Computed values

Task: estimate the DSH result for HgCaF4 (space group P4/nmm) (superlattice period 2 + 2).
Answer: theoretical band gap 6.51 eV

Q: What does HSE06 give for Au5Cr (space group Cmmm) (under biaxial strain of -1.5% in the (001) plane)?
A: The theoretical band gap is 0.00 eV.

Q: What does HSE06 give for SrB2O4 (space group Cccm)?
A: The theoretical band gap is 6.74 eV.

Q: What does PBEsol+D3 give for AlIn3Te6 (space group R3)?
A: The theoretical band gap is 0.00 eV.

Q: What does r2SCAN+SOC give for GeTe2 (space group I4/mmm)?
A: The theoretical band gap is 0.00 eV.
In the lab, GeTe2 (phase not stated) shows an optical gap of 0.7 eV (film, crystallised by annealing at 200 C, 100 nm thick, Tauc plot).

Task: estimate the PBEsol+DMFT result for TiHfSb (space group P4/nmm).
Answer: theoretical band gap 0.00 eV

Q: What does HSE06 give for Ga2SbSe (space group C2/m)?
A: The theoretical band gap is 0.00 eV.

Q: What does LDA give for NaCs2AsBr2Cl4 (space group I4/mmm)?
A: The theoretical band gap is 2.68 eV.

Task: estimate the PBEsol result for ZrSrO3 (space group R-3c).
Answer: theoretical band gap 3.67 eV

Task: estimate the DD-r2SCANH result for ZnMgGeS4 (space group I-4).
Answer: theoretical band gap 4.18 eV

Task: estimate the r2SCAN+D3(BJ) result for Al2NP (space group P3m1) (under biaxial strain of +0.5% in the (0001) plane).
Answer: theoretical band gap 0.32 eV

Task: estimate the GW (G0W0 from PBEsol) result for β-cristobalite SiO2 (space group I-42d) (shear strain of +1.5% between the [110] and [001] directions).
Answer: theoretical band gap 8.83 eV
In experiments on unstrained SiO2 (amorphous, fused silica), the band gap is 9.0 eV (298 K).

Task: estimate the optB88-vdW result for ZnTe (space group F-43m).
Answer: theoretical band gap 1.16 eV
When it is measured, the band gap is 2.39 eV (2 K).

Q: What does GW (G0W0 from PBE) give for zinc-blende BeS (space group F-43m)?
A: The theoretical band gap is 4.44 eV.
Experimentally, it has a band gap of 5.5 eV.

Task: estimate the HSE06 result for Cu2La3 (space group Fmmm).
Answer: theoretical band gap 0.00 eV

Task: estimate the HSE06 result for CuV2 (space group Fmmm) (lattice fixed to that of V2Pd).
Answer: theoretical band gap 0.00 eV

Task: estimate the B3LYP result for MgCd3Hg2S6 (space group P3m1).
Answer: theoretical band gap 1.50 eV

Task: estimate the HSE06 result for Sc2AlN3 (space group I4/mmm) (+1.5% uniaxial strain along [001]).
Answer: theoretical band gap 1.37 eV

Q: What does r2SCAN give for Be (space group P63/mmc) (+3.6% shear strain between [0001] and [11-20])?
A: The theoretical band gap is 0.00 eV.
In the lab, unstrained Be (P63/mmc) shows a band gap of 0 eV (a metal, no gap).

Q: What does vdW-DF2 give for NiNb4 (space group Fmmm) (pressure: 12 GPa)?
A: The theoretical band gap is 0.00 eV.

Task: estimate the HSE06 result for Al2AuAgS4 (space group I-4).
Answer: theoretical band gap 2.46 eV

Q: What does HSE06 give for PdSrSb (space group P-6m2) (+1% [1-100] uniaxial strain)?
A: The theoretical band gap is 0.00 eV.

Q: What does HSE12 give for AlGaS2Se (space group Cm) (under biaxial strain of +0.5% in the (100) plane)?
A: The theoretical band gap is 3.31 eV.

Task: estimate the HSE06 result for CdZn5MgSe7 (space group Cm).
Answer: theoretical band gap 2.28 eV